DFT results

InGaPAs (space group R3m, rhombohedral), biaxially strained by -0.75% in the (0001) plane by GFN1-xTB (tight binding) (remark: without LO-TO splitting) -> highest zone-center phonon 319 cm⁻¹
ordered NiGe0.25Si0.75 (space group Pm, monoclinic) by PET-OMat-S (machine-learned potential) (remark: without LO-TO splitting) -> highest zone-center phonon 392 cm⁻¹
Mg2TlAlBr8 (space group Cmmm, orthorhombic) by PET-MAD-S 1.6 (machine-learned potential) (remark: without LO-TO splitting) -> highest zone-center phonon 309 cm⁻¹
wurtzite aluminium antimonide, [1-100]–[0001] shear strain: +4.5% by DFT-PBEsol (remark: without LO-TO splitting) -> highest zone-center phonon 318 cm⁻¹; vs experiment: unstrained AlSb (F-43m): highest zone-centre phonon 319 cm⁻¹ (infrared reststrahlen reflectivity)
ordered Sn0.25Ge0.75 (space group P3m1, trigonal), [1-100]–[11-20] shear strain: +1.5% by PET-MAD-S 1.6 (machine-learned potential) (remark: without LO-TO splitting) -> highest zone-center phonon 273 cm⁻¹
ordered Ge0.75Si0.25 (space group P6_3mc, hexagonal), biaxially strained by -1.6% in the (0001) plane by Tersoff (force field) (remark: without LO-TO splitting) -> highest zone-center phonon 444 cm⁻¹
TaMoCSn (space group Pmm2, orthorhombic) by PET-OMAD-S (machine-learned potential) (remark: without LO-TO splitting) -> highest zone-center phonon 651 cm⁻¹
Ru4Pt2NiAl7 (space group P4mm, tetragonal) by MACE-MPA-0 (machine-learned potential) (remark: without LO-TO splitting) -> highest zone-center phonon 363 cm⁻¹
molybdenum(IV) selenide, ultrathin sheet, biaxially strained in plane by -0.5% by DFT-PBEsol (remark: without LO-TO splitting) -> highest zone-center phonon 357 cm⁻¹
AgInPb2 (space group P-6m2, hexagonal) by DFT (LDA) (remark: without LO-TO splitting) -> highest zone-center phonon 174 cm⁻¹
elemental sulfur (space group P3_121, trigonal) by MACE-MPA-0 (machine-learned potential) (remark: doubtful: it relaxed to a cell whose proportions differ from the given one's by over 8%; without LO-TO splitting) -> highest zone-center phonon 463 cm⁻¹; vs experiment: S (Fddd): highest zone-centre phonon 477 cm⁻¹ (the highest of the modes with A_g symmetry, below 20 K, by vibrational spectroscopy)
ordered CdSe0.75Te0.25 (space group P3m1, trigonal), -3% [0001] uniaxial strain by PET-OMat-S+D3(BJ) (machine-learned potential) (remark: without LO-TO splitting) -> highest zone-center phonon 195 cm⁻¹
ordered HgS0.5Se0.5 (space group P3m1, trigonal) by revPBE+D3(BJ) (remark: without LO-TO splitting) -> highest zone-center phonon 243 cm⁻¹
NaCl-type barium monosulfide by DFT (LDA) (remark: without LO-TO splitting) -> highest zone-center phonon 152 cm⁻¹; vs experiment: highest zone-centre phonon 150 cm⁻¹ (infrared reflection TO mode)
InAlO3 (space group I4/mcm, tetragonal) by SevenNet-0+D3(BJ) (machine-learned potential) (remark: without LO-TO splitting) -> highest zone-center phonon 888 cm⁻¹
WSn3Te8 (space group P-6m2, hexagonal) by optB88-vdW (remark: without LO-TO splitting) -> highest zone-center phonon 174 cm⁻¹